Computed values

Formula & Space group & System & Theory & Remark & Result & experimental value \\
\hline
MgCrO3 & R-3 & (0001) surface, 9.1 Å film & LDA & - & electronic DOS in a window of about ±0.2 eV centered on the Fermi energy 0.522 states/eV per atom; spin polarisation in the vicinity of the Fermi level 100 %; largest local magnetic moment (spin contribution) 2.255 μ_B & - \\
NbFeGe & Pnma & (100) surface, 12.5 Å film & HSE & - & theoretical band gap 0.0 eV & - \\
TaPt(110) slab & P4/mmm & 9.9 Å film & r²SCAN & - & specific surface energy 2.7 J m⁻² & - \\
Mn2AgAuCu2Al2 & P-4m2 & - & LDA & doubtful: it includes the strain energy of another functional's geometry & E_mix (ref. MnAuCuAl and MnAgCuAl, both F-43m) 1.375 meV per atom & - \\
PtNi2Cu3 & P3m1 & (11-20) surface, 7.8 Å film & GGA-PBEsol & - & specific surface energy 2.2 J m⁻² & - \\
W2CoRuCu3Ni & C2/m & - & r2SCAN+rVV10 & - & mean atomic volume 13 Å^3/atom & - \\
Al2SnTe & I-42d & - & BEEF-vdW & - & electron effective mass 0.07 m_e & - \\
Cd5Zn3S3Se5 & P3m1 & P at the S position (P_S) (site 1 of 3), 1 in 9 & r²SCAN & - & a 4.099 angstrom; unit-cell parameter c 27.63 angstrom; doped-site bond distance d_avg, averaged over the 4 nearest neighbours 2.398 angstrom; relative change in volume per atom -0.211 % & - \\
Ta2O5 & Cmmm & Mg substituting for Ta, 1 in 8 & GGA-PBEsol & doubtful: the moment doesn't fit the electron count, so bands are partly filled on this k-mesh & net μ_spin per cell 1.885 μ_B; largest local magnetic moment (spin contribution) 0.922 μ_B & - \\
Hf5RhSb2 & I4/mcm & - & r²SCAN & - & theoretical band gap 0.0 eV & - \\
Th3P4-type Hf3N4 & - & Br at the N position (Br_N), 1 in 16 & GGA-PBEsol & - & theoretical maximum gap around the Fermi energy 0.998 eV; theoretical energy separation between the highest filled and lowest empty states 0.000 eV & undoped Hf3N4 (I-43d): band gap = 2.05 eV (soft X-ray absorption and emission spectroscopy) \\
TaRu & - & (010) thin film, about 10 Å thick, with Cu for the outermost Ru & HSE & - & theoretical band gap 0.0 eV & - \\
TiPt9Pd2 & P4/mmm & Ag at the Pd position (Ag_Pd), 1 in 4 & HSEsol & - & electronic DOS in a window of about ±0.4 eV centered on the Fermi energy 0.712 states/eV per atom & - \\
SrPt2GaAl & I-4m2 & Co at the Pt position (Co_Pt), 1 in 10 & TM & - & electronic DOS in a window of about ±0.4 eV centered on the Fermi energy 0.512 states/eV per atom & - \\
Ba4Sr2Ca3 & C2/m & - & vdW-DF2 & - & electronic DOS in a window of about ±0.2 eV centered on the Fermi energy 1.115 states/eV per atom & - \\
LiCeCu2P2 & P-3m1 & - & HSEsol & - & net magnetic moment μ 0.2 Bohr magnetons per atom & - \\
Ti5Pd(100) slab & Cmmm & 8.7 Å film & SG4 & doubtful: it includes the strain energy of another functional's geometry & specific surface energy 2.0 J m⁻² & - \\
PdFeTe2 & P-3m1 & (10-10) surface, 10.3 Å film & r2SCAN+rVV10 & - & work function φ 5.0 eV & - \\
MnFe4Ni15 & P4/mmm & - & TASK & - & electronic DOS in a window of about ±0.4 eV centered on the Fermi energy 0.550 states/eV per atom; spin polarisation in the vicinity of the Fermi level -50.03 %; largest local magnetic moment (spin contribution) 3.833 μ_B & - \\
CsHSe(110) slab & P21/m & 10.8 Å film & r²SCAN & - & specific surface energy 0.1 J m⁻² & - \\
PoHgSe2 & C2/m & two-dimensional (2D) nanosheet, 2 layers & HSEsol & - & theoretical lowest direct band-gap energy E_dir 1.271 eV & - \\
Ba2Pt6GeAs(11-20) slab & R-3m & 6.7 Å film & r²SCAN & - & avg. NN distance rNN 2.592 angstrom; film thickness measured between the outermost atomic centers 5.600 angstrom; minimum distance between any two atoms 2.445 angstrom & - \\
Ga4AlPSb4(100) slab & Imm2 & 8.5 Å film & HSE & - & ionisation energy 4.9 eV & - \\
Ge4N4SO & Cm & - & HSE & - & theoretical band gap 4.2 eV & - \\